C5H3BrN2S (P21/c): calculated and measured properties

Volume. Calculations give 12.59 Å³/atom with r²SCAN+rVV10. Measurements give 13.05 Å³/atom (100 K, diffraction).